First-principles data

CsK2Cu3As2 [R-3m], at 2 GPa / PBEsol (remark: doubtful) / low-frequency dielectric constant 12.5
Mg2CdHgZnS5 [No. 8] / r²SCAN / low-frequency dielectric constant 9.4
SnGeSiO6 [No. 149], -4.5% (0001) biaxial strain / PBEsol / low-frequency dielectric constant 11.4
CsCuSe [No. 63], -1.2% strain applied along the [100] axis / PBEsol / low-frequency dielectric constant 7.8
ordered Hf0.5Zr0.5O2 [No. 7], +0.5% (001) biaxial strain / PBEsol / low-frequency dielectric constant 24.7 [experimental value: Hf0.5Zr0.5O2 (ferroelectric orthorhombic, Pca21): static permittivity = 40 (film, 10 nm, C-V measurement)]
K4H2ClBr [No. 10], at p = 2 GPa / PBEsol / low-frequency dielectric constant 5.7
LiIrTe2 [No. 164] / r²SCAN (remark: doubtful) / low-frequency dielectric constant 21.9
K2Li2SeTe [No. 99] / PBEsol / low-frequency dielectric constant 8.6
KAuC2 [P42/mmc], -1.2% biaxial strain in the (001) plane / PBEsol / low-frequency dielectric constant 9.4
LiYTe2 [No. 164] / PBEsol / low-frequency dielectric constant 20.0
BeZn2Se3 [No. 44], constrained to the BeZn2S3 lattice / PBEsol / low-frequency dielectric constant 8.4
RbNaMgO2 [No. 15], +3% (001) biaxial strain, out-of-plane dimension fixed / r2SCAN+D3(BJ) / low-frequency dielectric constant 11.9
Ba3SiSeS3O [No. 160] / r2SCAN+D3(BJ)-ATM / low-frequency dielectric constant 12.1
SiGe7O16 [P1] / PBEsol / low-frequency dielectric constant 7.8
GeSe2 [No. 122], +3% (110) biaxial strain / PBEsol / low-frequency dielectric constant 11.8
MgLu2GeO6 [No. 146] / r²SCAN / low-frequency dielectric constant 13.4